Computed values

formula, symmetry, case, measured, method, remark, result
Cd6Se5S, P31m, -, -, Stillinger-Weber (force field), -, Voigt–Reuss–Hill shear modulus 32.79 GPa; Young's modulus (Voigt–Reuss–Hill average) 81.98 GPa; energy relative to the composition-weighted average of CdSe and CdS in their P63mc forms 1.849 meV atom⁻¹; polycrystalline Poisson's ratio ν (Hill average) 0.250; polycrystalline longitudinal sound velocity 4.190 km s⁻¹; polycrystalline transverse sound velocity 2.418 km s⁻¹
chalcopyrite copper indium selenide, I-42d, "(110) facet, 8.2 Å film", "CuInSe2 (I-42d): ionisation energy = 5.65 eV (single crystal, (011) face, photoelectron spectroscopy)", revPBE+D3, -, E_vac − E_VBM 4.89 eV
RuRh2CoAl4, P4mm, "(110) surface, 6.2 Å film", -, PET-OMat-S (machine-learned potential), -, specific surface energy 1.97 J m-2
ZnMg5O6, C2/m, "nitrogen at the oxygen position (N_O) (next to 6 Mg), 1 in 12", -, GGA-PBEsol, doubtful, total spin moment per cell 1 Bohr magnetons; maximum local spin moment 0.607 Bohr magnetons
GaAl2In3As3Sb3, Cm, -, -, SCAN, -, electronic density of states near the Fermi level (within about 0.4 eV) 0.068 states/eV per atom
ordered InP0.4As0.6, R3m, "(11-20) facet, 4.3 Å film", -, GGA-PBE, -, E_vac − E_VBM 5.22 eV
PdPtSi2, Pmn21, -, -, GGA-PBE, -, electronic density of states near the Fermi level (within about 0.2 eV) 0.244 states/eV per atom
Al12Ta, Im-3, "(001) facet, 3.8 Å film", -, GGA-PBE, -, specific surface energy 1.16 J m-2
Sb2SeTe2, -, "bromine at the selenium position (Br_Se) in a sheet, under +0.75% of biaxial strain in its plane, 14.3% Br", -, GGA-PBE, doubtful, vacuum work function 4.47 eV
Ga2CS, R3m, "neutral vacancy on the gallium sublattice (V_Ga) (3-fold site), 28-atom cell, from the pure elements", -, PBE+D3(BJ), doubtful: it includes the strain energy of another functional's geometry, formation energy 4.74 eV
cubic perovskite strontium tin oxide, -, -, SrSnO3 (Pnma): volume = 13.13 Å³/atom (diffraction), DFT-LDA, -, cell volume per atom 13.1 Å^3/atom
Zn2CdO3, P3m1, "neutral vacancy on the zinc sublattice (V_Zn) (site 2 of 2), 24-atom cell", -, PBE+D3(BJ), "doubtful: the moment doesn't fit the electron count, so bands are partly filled on this k-mesh", total spin moment per cell 1.75 Bohr magnetons; maximum local spin moment 0.361 Bohr magnetons
Ba3SrBiSb, Imm2, -, -, GGA-PBEsol, -, formation energy from the elements -0.85 eV/atom
palladium monosilicide, Pmmn, "(001) facet, 5.0 Å film", -, vdW-DF, -, vacuum work function 4.34 eV
delta-MoN, P63mc, "neutral N vacancy (site 2 of 2), 32-atom cell, Mo-rich", -, GGA-PBEsol, -, formation energy 0.79 eV
Pt3S2Se4, P3m1, "neutral vacancy on the sulfur sublattice (V_S) (site 1 of 2), 36-atom cell, from the pure elements", -, PET-OMAD-S (machine-learned potential), doubtful: it includes the strain energy of another functional's geometry, formation energy 1.92 eV